First-principles data

compound; symmetry; case; functional; result; lab value
KHC2O; No. 1; -; r²SCAN+rVV10; "mass per unit volume 2.19 g cm⁻³; decomposition energy ΔEd (compound minus competing phases) 47 meV/atom; cohesive energy Ec 5.15 eV per atom"; -
Ti2MoSi; No. 216; -; r2SCAN; "G 27 GPa; Young's modulus of elasticity 78 GPa"; -
Ga9Sb2IO20F4; No. 12; -; optB86b-vdW; total magnetic moment per atom 0.00 μ_B/atom; -
Al2GeS; No. 122; neutral S vacancy (V_S); HSE06; net moment change per monovacancy (ΔM_vac) 0.00 μ_B; -
Hf5In2H4; No. 139; -; r2SCAN; E_form -0.32 eV per atom; -
InW2O6; Ima2; -; r2SCAN; "G 49 GPa; Young's modulus of elasticity 128 GPa"; -
Cu2BeSiSe2S2; No. 7; -; HSE06; E_form -0.65 eV per atom; -
ZrO; C2/m; -; r2SCAN; V/N 13.7 Å^3/atom; ZrO (Fm-3m): volume = 12.33 Å³/atom (diffraction)
As4S3 (tetraarsenic trisulfide); No. 62; (012) surface plane; r²SCAN+rVV10; E_surf 0.18 J/m^2; -
Ca2Cd15Al2Si6O32; No. 2; -; HISS; "band gap calculated with HISS 3.79 eV; calculated HISS minimum direct gap minus fundamental gap 0.00 eV"; -
MgTe2O5; No. 60; -; r2SCAN; V/N 14.6 Å^3/atom; volume = 14.44 Å³/atom (295 K, diffraction)
ReSeS (rhenium sulfide selenide); No. 216; -; r²SCAN+rVV10; "G 61 GPa; Young's modulus of elasticity 152 GPa"; -